Formula & Space group & Functional & Volume [Å³ per atom] & experiment \\
\hline
VSb$_{2}$Se$_{7}$ & P$\bar{1}$, triclinic & HSE06+D3 & 26.9 & - \\
Sn$_{2}$ClF$_{3}$ & P2$_{1}$3, cubic & DFT (r2SCAN) & 20.0 & Sn2ClF3 (P212121): volume = 20.39 Å³/atom (diffraction) \\